Computed values

Crystal, Space group, System, Theory, Remark, Result, measured
Ba3SrCa2, P4/mmm, "(110) surface, 9.9 Å film", PET-OMat-S (machine-learned potential), -, γ_surf 0.24 J/m^2, -
(112̄0)-oriented MoSiC₂ surface, R3m, 9.3 Å thin film, GGA-PBEsol, -, E_vac − E_F 4.68 eV, -
Ba₂CaPd₃O₆ (barium calcium palladium oxide), Fmmm, "Sb at the Pd position (Sb_Pd) (site 2 of 2), 1-in-6 replacement", HISS, -, calculated maximum bandgap in the neighbourhood of the Fermi energy 3.504 eV; calculated gap between the highest occupied and lowest unoccupied levels 3.504 eV; total spin moment per cell 1 μB; highest spin moment of any atom 0.742 μB, -
BaNiSb, P213, -, MS0, -, electronic density of states near the Fermi level (within about 0.4 eV) 0.604 states/eV per atom, -
Cs₂TlCl₅ (cesium thallium chloride), I4mm, -, PET-OMAD-S+D3(BJ) (machine-learned potential), -, elastic stiffness coefficient c44 3.69 GPa; isotropic Poisson ratio (VRH) 0.365; longitudinal acoustic velocity (polycrystalline average) 2.208 km s⁻¹; transverse wave speed c_T in a polycrystalline solid 1.017 km s⁻¹; elastic-constant Debye temperature T_D 106.4 K, -
body-centered tetragonal Ga, -, -, PET-MAD-S 1.6 (machine-learned potential), -, atomic volume 17.8 Å^3/atom, "Ga (Cmcm): volume = 18.68 Å³/atom (257 K, diffraction)"
Cd₄Mg₃S₆Se, Cm, "Au at the Cd position (Au_Cd) (site 1 of 4), 1-in-8 replacement", HSEsol, -, calculated maximum bandgap in the neighbourhood of the Fermi energy 1.510 eV; calculated gap between the highest occupied and lowest unoccupied levels 0.551 eV; total spin moment per cell 1 μB; highest spin moment of any atom 0.289 μB, -
Zn₃Cd₂S₃Se₂, R3m, "Al at the Cd position (Al_Cd) (next to 4 S), Al doping level: 25%", r²SCAN, -, cell parameter a 4.010 Å; unit-cell parameter c 48.94 Å; mean distance between the dopant and its 4 nearest neighbours 2.363 Å; relative variation of the volume per atom -1.542 %, -
Mg-Zn-Al compound Mg₂Zn₃Al₂, C2/m, "(010) face, 10.2 Å thin film", SevenNet-l3i5 (machine-learned potential), -, γ_surf 0.67 J/m^2, -
Ca-La-Ir compound CaLaIr, Pnma, "neutral vacant Ir site (Va_Ir), 24-atom supercell, elemental reference states", PET-OMat-S (machine-learned potential), -, formation energy E_f 1.79 eV, -
Ta-Ru-Pd compound TaRuPd₂, P4/mmm, "Fe at the Ru position (Fe_Ru), 1-in-8 replacement", r²SCAN, doubtful, substitutional energy 0.18 eV, -
Zr4Se3S, I4mm, -, SOGGA, -, ΔE_f -1.39 eV/atom, -
MoFeO₄Cl, P4/nmm, -, r2SCAN+rVV10, not the ground state, net magnetic moment μ 0.71 μB per atom, -
RbCdCrCl₆ (rubidium cadmium chromium chloride), P312, "Ti at the Cr position (Ti_Cr), 1-in-6 replacement", r2SCAN+rVV10, -, substitutional energy -1.63 eV, -
Mg-Sn compound MgSn₃, I4/mmm, -, r²SCAN, -, electronic density of states near the Fermi level (within about 0.4 eV) 0.477 states/eV per atom, -
Ca-Pd-In compound Ca₄PdIn, C2/c, "(010) face, 13.8 Å thin film", PET-MAD-S 1.6 (machine-learned potential), -, γ_surf 0.55 J/m^2, -
Li3YAs2, P-3m1, "(11-20) surface, 12.6 Å film", DFT-LDA, doubtful: it includes the strain energy of another functional's geometry, γ_surf 1.02 J/m^2, -
(100)-oriented Sc₄CNO₂ surface, I4/mmm, 4.5 Å thin film, r²SCAN, -, γ_surf 1.31 J/m^2, -
Mo-Ir-Pt compound Mo₆IrPt, Pm3̄, "neutral vacant Mo site (Va_Mo), supercell of 32 atoms", GGA-PBEsol, -, electronic density of states near the Fermi level (within about 0.4 eV) 1.034 states/eV per atom, -
HfZr₂V₂N₅ (hafnium zirconium vanadium nitride), R3̄m, "neutral vacant N site (Va_N) (next to 6 Zr), supercell of 40 atoms", PBEsol+DMFT, -, long-time d-shell moment in the paramagnet (maximum over sites) 1.845 μB; largest equal-time local magnetic moment of any d shell 2.372 μB, -
Cd₅ZnHg₄S₆Te₄, Cm, -, r²SCAN, -, calculated density 6.179 g/cc; average nearest-neighbor distance ⟨d_NN⟩ 2.565 Å; cell parameter a 35.42 Å; length of lattice vector b 4.321 Å; unit-cell parameter c 7.507 Å; lattice angle β of the conventional cell 93.96 °, -
BaLa₂S₄ (barium lanthanum sulfide), Cmcm, "neutral interstitial F (Fᵢ), 28-atom supercell, elemental reference states", r2SCAN+D4, -, formation energy E_f -2.18 eV, -
YRu₂Ge₂ (yttrium ruthenium germanide), I4/mmm, -, WC, doubtful: it includes the strain energy of another functional's geometry, ΔE_f -0.67 eV/atom, -
ordered RuCl₂.₅I₀.₅, Amm2, -, optB86b-vdW, -, electronic density of states near the Fermi level (within about 0.4 eV) 0.732 states/eV per atom, -